Crystal & Space group & System & Theory & Remark & Result & experiment \\
\hline
NbS2Cl2 & C2/m & -3.6% uniaxial strain along [001] & PBE+D3(BJ) & - & computed smallest direct gap 1.337 eV & - \\
CdCoO₂ & P4/mmm, tetragonal & - & CHGNet 0.3.0 (machine-learned potential) & not the ground state & lowest optical phonon at the zone centre (negative if imaginary) -227.9 cm⁻¹ & - \\
MgV₂O₆ & C2/m, monoclinic & under 4 GPa pressure & DFT (PBEsol) & without LO-TO splitting & highest zone-center phonon 928 cm-1 & MgV2O6 (C2/m) at ambient pressure: highest zone-centre phonon 925 cm⁻¹ (powder, Raman) \\
MoAl₂ & P4/mmm, tetragonal & (001) plane strained biaxially by -1.5% & PET-OMat-S (machine-learned potential) & without LO-TO splitting & highest zone-center phonon 396 cm-1 & - \\